First-principles data

hexagonal Zr6GaBi2 (P-62m, No. 189), neutral zirconium antisite on the bismuth site (Zr(Bi)), supercell of 27 atoms by r2SCAN+SOC -> average DOS within approximately ±0.4 eV of the Fermi level 0.660 states/eV per atom
tetragonal strontium titanium trioxide (I4/mcm, No. 140), neutral hydrogen interstitial (H(i)), supercell of 40 atoms by DD-r2SCANH -> calculated energy gap between occupied and unoccupied states 0.000 eV
monoclinic Mg3Al2Cd16Te21 (Cm, No. 8), two widely spaced dopants by r2SCAN+SOC (remark: doubtful: it includes the strain energy of another functional's geometry) -> pair interaction energy E_int (negative values indicate attraction) 0.180 eV
monoclinic Mo7Ag (C2/m, No. 12), lithium at the silver position (Li(Ag)), substituted fraction x = 1/4 by WC (remark: doubtful: it includes the strain energy of another functional's geometry) -> substitution energy E_sub -0.47 eV
orthorhombic YAu3 (001) (Pmmn, No. 59), 5.1 Å thick film by HSE06 (remark: doubtful: it includes the strain energy of another functional's geometry) -> surface formation energy 0.80 J m-2
trigonal Ti3IrCo2 (P-3m1, No. 164), rhodium at the cobalt position (Rh(Co)) (site 2 of 3), substituted fraction x = 1/12 by r2SCAN -> substitution energy E_sub -0.69 eV
orthorhombic lanthanum cobaltate (Pnma, No. 62) by PBEsol -> average volume per atom 10.8 Å^3/atom [experiment: LaCoO3 (Pm-3m): volume = 11.15 Å³/atom (diffraction)]
tetragonal Ba3Nb2S7 (I4/mmm, No. 139), antimony at the niobium position (Sb(Nb)), substituted fraction x = 1/4 by optB88-vdW -> average DOS within approximately ±0.4 eV of the Fermi level 0.364 states/eV per atom
tetragonal NbWMo2Si8 (I4/mmm, No. 139), neutral silicon monovacancy (V(Si)) (next to 4 Mo, 1 Nb and 5 Si), 24-atom simulation cell, with respect to the elemental phases by MS2 (remark: doubtful: it includes the strain energy of another functional's geometry) -> energy of formation 3.09 eV
LuCuCoP2 (I-4m2), (100) surface, 7.5 Å film by LDA (remark: doubtful: it includes the strain energy of another functional's geometry) -> surface formation energy 1.79 J m-2
tetragonal Ta3B2 (P4/mbm, No. 127), copper at the tantalum position (Cu(Ta)) (12-fold site), dopant: Cu, 16.7% by LDA -> average DOS within approximately ±0.4 eV of the Fermi level 0.260 states/eV per atom
rhombohedral MgHg2Zn2S5 (R3m, No. 160), neutral sulfur monovacancy (V(S)) (site 1 of 5), supercell of 30 atoms by HSE06 -> average outward relaxation of the first-neighbor shell around the defect 0.008 angstrom, max. displacement of host atoms 1.316 angstrom
monoclinic FePt5 (C2/m, No. 12), cobalt at the platinum position (Co(Pt)) (site 2 of 3), substituted fraction x = 1/40 by r2SCAN (remark: doubtful: the cells may be in different spin or electronic states, so their differences needn't come from the stated change) -> spin polarization near EF -1.94 %, total spin moment per cell 3.449 μB
IrP2 (P21/c) by r2SCANh -> calculated largest energy gap near the Fermi level 1.225 eV, calculated energy gap between occupied and unoccupied states 1.225 eV [experiment: optical gap = 1.0 eV (arsenopyrite, powder, 295 K, approximate, diffuse reflectance)]
ZrV2O7 (Pa-3), Ru substituting for V, 1 in 8 by PBEsol -> calculated largest energy gap near the Fermi level 1.439 eV, calculated energy gap between occupied and unoccupied states 0.000 eV [experiment: undoped ZrV2O7 (Pa-3): optical gap = 2.05 eV (ceramic, 298 K, UV-vis absorption)]
Sn2SiSe4 (Cm) by r2SCAN -> CBM effective mass 0.49 m₀
Ga5Al7 (C2/m), (100) surface, 13.1 Å film by r2SCAN+D4+SOC (remark: doubtful) -> average DOS within approximately ±0.2 eV of the Fermi level 0.342 states/eV per atom
BaSrHfS4 (I4mm) by HSE06 -> a-axis lattice constant 4.909 angstrom, lattice parameter c 15.40 angstrom, crystallographic density Dx 4.759 g/cm^3, mean nearest-neighbour distance 2.628 angstrom, average nearest-neighbor distance around Hf (CN = 6) 2.482 angstrom
orthorhombic Cs2AgPbBr3Cl3 (Fmm2, No. 42) by SevenNet-0 (machine-learned potential) -> E_f -1.32 eV/atom
tetragonal CaLa (P4/nmm, No. 129) by MACE-MPA-0 (machine-learned potential) -> E_f 0.02 eV/atom
monoclinic Y2FeC2 (001) (C2/m, No. 12), 16.9 Å thick film by HSE12s -> calculated band gap Eg 0.00 eV
tetragonal Ca2GaBi4 (I4/mmm, No. 139) by SCAN (remark: doubtful) -> average DOS within approximately ±0.4 eV of the Fermi level 0.415 states/eV per atom
monoclinic SnBiSbTe4 (P2/m, No. 10), 2D form, 1 layer thick by rVV10 -> electron affinity (EA) 4.51 eV
Ge4S6TeSe, 2D form by r2SCAN -> E_f -0.18 eV/atom